Simulation summary

At the DFT-PBE level, InGa3N4 (P3m1) shows a m$_h$* (harmonic average over directions) of 0.415 m_0.
According to DFT-PBEsol, CoNi$_3$Si$_8$ (No. 221) (+1.6% biaxial strain in the (110) plane) has a strain energy E$_s$ of 6.200 meV atom⁻¹ and a mean in-plane stress σ$_∥$ (positive = tensile) of 4.821 GPa.
According to DFT-PBEsol, rock salt BaS (No. 225) (-1% uniaxial strain along [001]) has a cell volume per atom of 31.7 Å³ per atom. As measured, unstrained BaS (Fm-3m) has a volume of 32.58 Å³/atom (diffraction).
According to PET-OMAD-S (machine-learned potential), C$_4$GeN$_8$Si (No. 215) has a heat of formation of -0.02 eV/atom.
According to DFT-PBEsol, CdMg$_2$O$_6$Zn$_3$ (No. 8) has a Debye temperature from elastic wave velocities of 386.9 K.
According to DFT-PBEsol, LaFeSi (P4/nmm) (+0.5% uniaxial strain along [110]) has a cell volume per atom of 19.2 Å³ per atom.
At the PET-MAD-S 1.6 (machine-learned potential) level, spinel Ge$_3$N$_4$ (-0.75% biaxial strain in the (001) plane) shows a strain energy E$_s$ of 1.475 meV atom⁻¹ and a mean in-plane stress σ$_∥$ (positive = tensile) of -3.182 GPa.
At the WC level, β′-AgZn (No. 221) shows a single-crystal elastic constant C44 of 63.94 GPa and a ν (Hill average) of 0.393. In experiments on it, the C44 is 54.8 GPa (ultrasonic pulse-echo data of Matsuo 1980).
At the RPBE level, S$_4$TaTi (No. 65) (remark: doubtful: it includes the strain energy of another functional's geometry) shows a heat of formation of -0.94 eV/atom.
At the PET-MAD-S 1.6 (machine-learned potential) level, MoNb$_2$W (No. 35) (remark: without LO-TO splitting) shows a highest Γ-point phonon frequency of 205 cm-1.
At the DFT-PBEsol level, hexagonal close-packed Ir (at 15 GPa) (remark: without LO-TO splitting) shows a highest Γ-point phonon frequency of 233 cm-1.
According to r²SCAN+D3(BJ)-ATM, HfMgO$_7$Si$_2$ (No. 5) (+1.2% biaxial strain in the (010) plane) has a cell volume per atom of 11.5 Å³ per atom.
According to GW (G₀W₀@PBE), Al$_3$As$_4$In (No. 115) (on the lattice of GaAl3As4) has a calculated lowest direct bandgap of 1.881 eV.
At the PET-OMat-S (machine-learned potential) level, CrGe$_3$La (No. 194) (-1.5% biaxial strain in the (10-10) plane) shows a cell volume per atom of 18.9 Å³ per atom. Measurements on unstrained CrGe3La (P63/mmc) find a volume of 19.20 Å³/atom (295 K, diffraction).
At the DFT (r2SCAN) level, HfO$_4$Zr (No. 7) (-1.6% biaxial strain in the (001) plane) shows a largest O–ligand distance in the first coordination shell of 2.234 Å and an ε$_⊥$ (normal to the (001) plane) of 1.085 %.
According to rev-vdW-DF2, WSnSe4 (P3m1) has a density of electronic states g(E) within roughly 0.2 eV on either side of the Fermi level of 0.293 states/eV per atom.
At the DFT (LDA) level, LiCaIn2 (F-43m) (remark: doubtful: it includes the strain energy of another functional's geometry) shows a heat of formation of -0.36 eV/atom.
According to PBE+D3(BJ), rhombohedral Al$_4$C$_3$ (+3% uniaxial strain along [0001]) has a cell volume per atom of 11.8 Å³ per atom. Measurements on unstrained Al4C3 (R-3m) find a volume of 11.42 Å³/atom (diffraction).
According to DFT-PBE, CdMgTe$_2$ (No. 156) (+1.5% shear strain between [1-100] and [0001]) has a calculated band gap E$_g$ of 1.24 eV.
According to DFT-PBE, ilmenite-type MnNiO$_3$ (+4.5% uniaxial strain along [1-100]) (remark: not the ground state; doubtful: the gap is so narrow that the bands may be inverted) has an average electron effective mass of 2.34 m_0.
According to DFT-PBEsol, Cl$_6$LaY (No. 174) (+3% biaxial strain in the (0001) plane) has a cell volume per atom of 25.0 Å³ per atom.
According to SevenNet-l3i5+D3(BJ) (machine-learned potential), AlInO$_6$Sc$_2$ (No. 187) has a lowest zone-center optical phonon frequency (negative if imaginary) of -77.42 cm-1.
According to DFT (LDA), Mo$_4$S$_3$Se$_2$Te$_3$ (No. 156) (remark: doubtful: the gap is so narrow that the bands may be crossed or inverted) has a calculated band gap E$_g$ of 0.13 eV.
At the DFT-PBEsol level, Ge$_3$Pb (No. 115) (remark: without LO-TO splitting) shows a highest Γ-point phonon frequency of 241 cm-1.
According to DFT (LDA), BrLiNV (No. 187) (on the lattice of LiVNCl) has a net magnetization of 0.09 Bohr magnetons per atom.
According to DFT-PBE, FeMn$_2$Ni (No. 123) (-0.75% uniaxial strain along [110]) has an average Poisson strain of 0.215 %.
At the MACE-MPA-0 (machine-learned potential) level, KZnLaH6 (P3m1) shows a single-crystal elastic constant C44 of 37.27 GPa, a ν (Hill average) of 0.206, a polycrystalline P-wave velocity of 4.759 km s⁻¹, a transverse elastic wave velocity in the polycrystal of 2.897 km s⁻¹ and a Debye temperature from elastic wave velocities of 425.6 K.
At the DFT (LDA) level, Pb3ZrHf2O9 (P4/mmm) shows a crystal density of 9.821 g cm⁻³, a mean nearest-neighbour (NN) spacing of 2.210 Å, an a of 4.089 Å, a lattice parameter c of 12.27 Å and an average nearest-neighbor distance at the 6-coordinate Hf site of 2.042 Å.
According to HSE06@PBE, Al$_2$As$_3$In (No. 44) has a calculated lowest direct bandgap of 1.568 eV.
According to hybrid DFT (HSE06), O$_6$Sn$_2$TiZr (No. 25) has a calculated band gap E$_g$ of 2.80 eV.
According to rev-vdW-DF2, B$_2$NSb (No. 156) has a cell volume per atom of 13.7 Å³ per atom.
At the r²SCANh level, β-Mg3As2 (P-3m1) shows a calculated lowest direct bandgap of 2.113 eV. In experiments on Mg3As2 (cubic, Ia-3), the band gap is 2.6 eV.